Ag$_{3}$BiF$_{7}$ (space group Cm, No. 8) was studied in r2SCAN (remark: may be too low, without LO-TO splitting), where its largest phonon frequency in the Brillouin zone equals 447 1/cm.

Within r2SCAN, half-Heusler TaCoSn is found to have a largest phonon frequency in the Brillouin zone of 316 1/cm, a highest longitudinal-optic mode frequency at the Brillouin zone centre of 316 1/cm, a phonon band center of 185 1/cm, a Debye temperature from the mean lattice vibrational frequency of 355 K, a largest gap in the vibrational density of states (VDOS) of 28 1/cm and a zero-point energy correction of 34.4 meV atom⁻¹.

In experiments on Zr5Si3 (P63/mcm), the Debye temperature is 434 K (calorimetric, low-temperature specific heat). Mn5Si3-type Zr$_{5}$Si$_{3}$ was studied in r2SCAN, where its largest phonon frequency in the Brillouin zone equals 367 1/cm, its phonon band center equals 214 1/cm, its Debye temperature from the mean lattice vibrational frequency equals 411 K, its largest gap in the vibrational density of states (VDOS) equals 21 1/cm, its zero-point energy correction equals 39.9 meV atom⁻¹ and its c$_{v}$ at 298 K equals 0.335 J/(g K).

Within r2SCAN, Mg$_{2}$ScNbO$_{6}$ (space group R3, No. 146) is found to have a largest phonon frequency in the Brillouin zone of 791 1/cm, a highest longitudinal-optic mode frequency at the Brillouin zone centre of 791 1/cm, a phonon band center of 383 1/cm, a Debye temperature from the mean lattice vibrational frequency of 735 K, a largest gap in the vibrational density of states (VDOS) of 86 1/cm and a zero-point energy correction of 71.3 meV atom⁻¹.

2H-AgInO$_{2}$ (space group P6$_{3}$/mmc, No. 194) was studied in r2SCAN, where its largest phonon frequency in the Brillouin zone equals 648 1/cm, its phonon band center equals 288 1/cm, its Debye temperature from the mean lattice vibrational frequency equals 552 K, its largest gap in the vibrational density of states (VDOS) equals 49 1/cm, its zero-point energy correction equals 53.5 meV atom⁻¹ and its c$_{v}$ at 298 K equals 0.322 J/(g K).

Measurements on AgCrSe2 (R3m) find a Debye temperature of 172 K (polycrystal, from elastic constants, from pulse-echo speeds of sound at room temperature). AgCrSe$_{2}$ (space group R3m, No. 160) was studied in r2SCAN, where its largest phonon frequency in the Brillouin zone equals 288 1/cm, its highest longitudinal-optic mode frequency at the Brillouin zone centre equals 287 1/cm, its phonon band center equals 147 1/cm, its Debye temperature from the mean lattice vibrational frequency equals 283 K, its largest gap in the vibrational density of states (VDOS) equals 13 1/cm and its zero-point energy correction equals 27.4 meV atom⁻¹.

Within r2SCAN, AgCuF$_{3}$ (space group P$\bar{1}$, No. 2) is found to have a largest phonon frequency in the Brillouin zone of 534 1/cm, a highest longitudinal-optic mode frequency at the Brillouin zone centre of 534 1/cm, a phonon band center of 211 1/cm, a Debye temperature from the mean lattice vibrational frequency of 404 K, a largest gap in the vibrational density of states (VDOS) of 0 1/cm and a zero-point energy correction of 39.2 meV atom⁻¹.

Ca3Bi2Te6 (space group R-3m) was studied in r2SCAN+rVV10, where its largest phonon frequency in the Brillouin zone equals 229 1/cm, its highest longitudinal-optic mode frequency at the Brillouin zone centre equals 229 1/cm, its phonon band center equals 107 1/cm, its Debye temperature from the mean lattice vibrational frequency equals 205 K, its largest gap in the vibrational density of states (VDOS) equals 0 1/cm and its zero-point energy correction equals 19.9 meV atom⁻¹.